Task: estimate the GGA-PBEsol result for CdIn2Pd3Y3 (No. 38).
Answer: density of states within about 0.2 eV of the Fermi level 0.638 states/eV per atom

Task: estimate the GGA-PBEsol result for Pb2HfTiO6 (P4/mmm).
Answer: hole mass (harmonic mean over directions) 0.426 m_e

Q: What does HSE06 give for F6LiTa (No. 132) (remark: without LO-TO splitting)?
A: The highest zone-center phonon frequency is 698 cm⁻¹.

Q: What does r²SCAN+D3(BJ) give for Pt2S2Se4Sn (No. 156) (-2.4% [1-100] uniaxial strain)?
A: The volume is 21.7 Å³ per atom.

Q: What does PBEsol+SOC give for Au3Ca2In2Pd (No. 156)?
A: The volume is 21.1 Å³ per atom.

Q: What does LDA give for CoNi (No. 129)?
A: The density of states within about 0.2 eV of the Fermi level is 1.203 states/eV per atom, the mean Fermi velocity is 2.796 10⁵ m/s, the spin polarisation near the Fermi level is -70.03 % and the largest spin moment on one atom is 1.612 μB.
In the lab, CoNi (alloy, Fm-3m) shows an ordered moment of 1.8 μB (for Co, neutron diffuse scattering).

Task: estimate the GGA-PBEsol result for FLuS (No. 166) (+1.12% [0001]/[11-20] shear strain).
Answer: hole mass (harmonic mean over directions) 0.499 m_e, energy relative to the unstrained cell 0.201 meV/atom and shear stress 0.326 GPa

Q: What does PBEsol0 give for C5H5Br5 (No. 14) (P = 8 GPa)?
A: The computed smallest direct gap is 5.227 eV.

Q: What does PET-OMAD-S (machine-learned potential) give for In5GaN2As4 (Cm) (-3% biaxial strain in the (010) plane, other dimensions held)?
A: The energy relative to the unstrained cell is 20.95 meV/atom and the mean in-plane stress, positive in tension is -5.175 GPa.

Task: estimate the GGA-PBEsol result for BeP2 (No. 14) (P = 5 GPa).
Answer: volume 15.2 Å³ per atom

Q: What does r²SCAN give for CoNi2Se4 (No. 12)?
A: The lattice constant a is 11.88 Å, the lattice constant b is 3.572 Å, the lattice constant c is 6.119 Å, the density is 7.177 g/cm³, the mean distance to the nearest neighbour is 2.387 Å and the β of the conventional cell is 118.7 °.

Task: estimate the r²SCAN result for F6FeMo (No. 148) (with the lattice vectors of CuMoF6).
Answer: net magnetic moment 0.85 μB per atom

Task: estimate the r²SCAN result for Bi2O8TaY (No. 65).
Answer: lattice constant a 7.060 Å, lattice constant b 7.094 Å, lattice constant c 6.825 Å, density 7.926 g/cm³ and mean distance to the nearest neighbour 2.080 Å

Q: What does r²SCAN+D3(BJ) give for C12H16CdN2O8 (No. 12) (P = 1.5 GPa)?
A: The lattice constant a is 13.89 Å, the lattice constant b is 6.515 Å, the lattice constant c is 8.431 Å, the density is 2.080 g/cm³, the mean distance to the nearest neighbour is 1.138 Å and the shortest distance from C to its first shell of neighbours is 1.080 Å.

Q: What does r²SCAN give for Al4Ni7Y (No. 6)?
A: The density of states within about 0.4 eV of the Fermi level is 0.463 states/eV per atom.

Q: What does optPBE-vdW give for AgPd2Sn (No. 123) (remark: doubtful: it relaxed to a cell whose proportions differ from the given one's by over 8%)?
A: The volume is 17.6 Å³ per atom.

Q: What does LDA give for CuF6GeRb (No. 149)?
A: The volume is 15.3 Å³ per atom.

Q: What does GGA-PBEsol give for Al2CdMn (No. 139) (with the lattice vectors of MnGaAl2)?
A: The orbital moment of the most magnetic element is 0.029 μB.

Task: estimate the HSE06 result for AlHfSc (No. 194).
Answer: computed band gap 0.00 eV

Task: estimate the GGA-PBEsol result for Hg3PbTe4 (No. 160).
Answer: volume 37.2 Å³ per atom

Q: What does r²SCAN give for zinc blende CoN ((110) in-plane biaxial strain of -1%)?
A: The density is 6.488 g/cm³, the mean distance to the nearest neighbour is 1.818 Å, the shortest distance from N to its first shell of neighbours is 1.818 Å, the longest distance from N to its first shell of neighbours is 1.830 Å and the strain normal to the (110) plane is 1.391 %.

Q: What does r²SCAN+D3(BJ) give for CH7Ga3O (P-1) (remark: doubtful)?
A: The mean electron effective mass is 4.12 electron masses.

Q: What does r²SCAN give for Ag2P4Pb3Zn2 (No. 164) (with the lattice vectors of Ca3Ag2Zn2P4)?
A: The density of states within about 0.4 eV of the Fermi level is 0.106 states/eV per atom.

Task: estimate the OFR2 result for HfPd7 (No. 225) (P = 1.5 GPa).
Answer: computed band gap 0.00 eV

Task: estimate the HSE06 result for AgF2LiSr2Te2 (No. 115).
Answer: computed smallest direct gap 2.806 eV

Q: What does r²SCAN+rVV10 give for P3W2 (No. 12) (remark: doubtful: it includes the strain energy of another functional's geometry)?
A: The formation energy is -0.41 eV per atom.

Q: What does r²SCAN+D3(BJ) give for C6H14N4O4Se2 (P-1)?
A: The formation energy is -0.41 eV per atom.

Q: What does r²SCAN give for FeNi4Pt (No. 65) ((100) in-plane biaxial strain of +4.5%)?
A: The longest distance from Ni to its first shell of neighbours is 2.714 Å and the strain normal to the (100) plane is -5.439 %.

Q: What does r²SCAN+rVV10 give for GeSSeSn (No. 11) ((001) in-plane biaxial strain of +1%)?
A: The volume is 24.6 Å³ per atom.

Task: estimate the OFR2 result for Nb3Pd4Si4 (Immm) (on the lattice of Zr3Pd4Si4).
Answer: density of states within about 0.4 eV of the Fermi level 0.588 states/eV per atom

Task: estimate the HSE06 result for infinite-layer LaNiO2 (uniaxially strained by +2.4% along [001], zero transverse strain).
Answer: density of states within about 0.2 eV of the Fermi level 0.066 states/eV per atom, spin polarisation near the Fermi level 71.36 %, largest spin moment on one atom 1.028 μB, energy relative to the unstrained cell 6.084 meV/atom and uniaxial stress, positive in tension 6.004 GPa

Q: What does GGA-PBEsol give for La4YZr3Bi2Sb2 (C2)?
A: The density of states within about 0.4 eV of the Fermi level is 1.219 states/eV per atom.